First-principles data

HP3-silicon(IV) sulfide (uniaxial strain ε = -1.5% along [001]) was studied in GGA-PBEsol, where its computed lowest direct bandgap equals 2.982 eV. GdCuMnGe₂ [I4̄m2] (-3.6% (100) biaxial strain) was studied in MVS, where its N(E) within ~0.2 eV of EF equals 0.396 states/eV per atom, its spin polarization near EF equals -38.42 % and its largest single-site spin moment (m_max) equals 6.841 μB. Within r2SCAN+D3(BJ), GaClBrI [P2₁/m] (remark: without LO-TO splitting) is found to have a highest optical phonon frequency at Γ of 405 cm⁻¹. Al4Se3S3 [P1] was studied in r2SCAN+rVV10, where its volume equals 23.1 Å^3/atom. Within rVV10, CuZnSb [Cmcm] is found to have a bulk elastic modulus of 43 GPa. Within PET-OMAD-S+D3(BJ) (machine-learned potential), In₂P₂S₂Te₃Se₃ [P1] (remark: doubtful: it relaxed to a cell whose proportions differ from the given one's by over 8%) is found to have a transverse elastic wave velocity in the polycrystal of 1.684 km/s and a ΘD (elastic) of 187.6 K. Within HISS, SrAg₅ [F4̄3m] is found to have a N(E) within ~0.2 eV of EF of 0.388 states/eV per atom. Within LDA, GaAlN₂ [Pmmn] is found to have a computed lowest direct bandgap of 2.313 eV. ScTiCo4Al2 [P4/mmm] was studied in r²SCAN, where its volume equals 12.6 Å^3/atom. MgMn6Se5Te2 [R3m] was studied in r²SCAN (remark: not the ground state), where its magnetic moment per atom equals 2.14 Bohr magnetons per atom. BaLa₂O₄ [Fd3̄m] was studied in r2SCAN+D4 (remark: doubtful: it includes the strain energy of another functional's geometry), where its ΔEf equals -3.45 eV atom⁻¹. Within optB88-vdW, Ti₃Ir₂NiAl₃ [P6̄2m] is found to have a ΔEf of -0.82 eV atom⁻¹. BaSrZnTeO6 [F-43m] was studied in r2SCAN0+SOC, where its computed energy band gap equals 4.47 eV. Within rigid-ion Morse (force field), GdCuO₂ [P6₃/mmc] (pressurized to 1.5 GPa) (remark: doubtful: it relaxed to a cell whose proportions differ from the given one's by over 8%; without LO-TO splitting) is found to have a highest optical phonon frequency at Γ of 795 cm⁻¹. Within GGA-PBEsol, Mg4Hg2TeS5 [P1] is found to have a ΔEf of -0.92 eV atom⁻¹. Within SevenNet-0 (machine-learned potential), ScZnAg₂ [P4mm] (remark: without LO-TO splitting) is found to have a highest optical phonon frequency at Γ of 197 cm⁻¹. TiCr₂Mn [F4̄3m] was studied in GGA-PBEsol, where its stiffness matrix element C44 equals 66.39 GPa, its polycrystalline Poisson's ratio ν (Hill average) equals 0.325, its polycrystalline longitudinal sound velocity equals 7.054 km/s, its transverse elastic wave velocity in the polycrystal equals 3.590 km/s and its ΘD (elastic) equals 525.8 K. Within HSE06, W₄TiN₅ [P6̄m2] is found to have a ΔEf of -0.43 eV atom⁻¹. CsNCO [R3m] was studied in HSE06, where its volume equals 27.6 Å^3/atom. In₄AlPAs₄ [Imm2] ([100] axis strained by +3%, remaining dimensions unchanged) was studied in GGA-PBEsol (remark: without LO-TO splitting), where its highest optical phonon frequency at Γ equals 333 cm⁻¹. MgHg₂Zn₂S₅ [Imm2] was studied in PET-OMAD-S (machine-learned potential), where its bulk elastic modulus equals 64 GPa. Sc4PdNi2Cu [R-3m] was studied in LDA, where its N(E) within ~0.2 eV of EF equals 0.682 states/eV per atom. TaHfInC [P3̄m1] was studied in HSE06, where its ΔEf equals -0.67 eV atom⁻¹. Within HSE06, RuCuP [F-43m] is found to have a N(E) within ~0.2 eV of EF of 0.389 states/eV per atom and a mean magnitude of the group velocity on the Fermi surface of 7.645 10⁵ m/s. CdHg₄Zn₃Te₈ [P3m1] was studied in GGA-PBEsol, where its volume equals 32.0 Å^3/atom. Within GGA-PBEsol, YWO₄ [Cmmm] is found to have a lowest zone-center optical phonon frequency (negative if imaginary) of 47.96 cm⁻¹. Within HSE06, NiAs-type MgSe [P63/mmc] (+3% biaxial strain in the (0001) plane) is found to have a computed energy band gap of 2.84 eV. Measurements on unstrained MgSe (zincblende, F-43m) find a band gap of 4.0 eV. Within SevenNet-l3i5 (machine-learned potential), WRu₃C₄ [R3m] is found to have a lowest zone-center optical phonon frequency (negative if imaginary) of -55.51 cm⁻¹. Within GGA-PBEsol, tetragonal perovskite monostrontium ruthenate [I4/mcm] (under biaxial strain of +1% in the (110) plane, other dimensions fixed) is found to have a computed energy band gap of 0.00 eV. In the lab, unstrained SrRuO3 (Pnma) shows a band gap of 0 eV (a metal, no gap). baddeleyite-type NbNO [P2₁/c] was studied in MS-B86bl, where its ΔEf equals -1.63 eV atom⁻¹. TiNb [Imma] was studied in GGA-PBEsol, where its volume equals 17.0 Å^3/atom. MgCdS₂ [P3m1] ([11̄00] axis strained by -3%, remaining dimensions unchanged) was studied in r²SCAN, where its strain energy per atom equals 6.337 meV per atom and its uniaxial stress (+ tensile, − compressive) equals -2.647 GPa.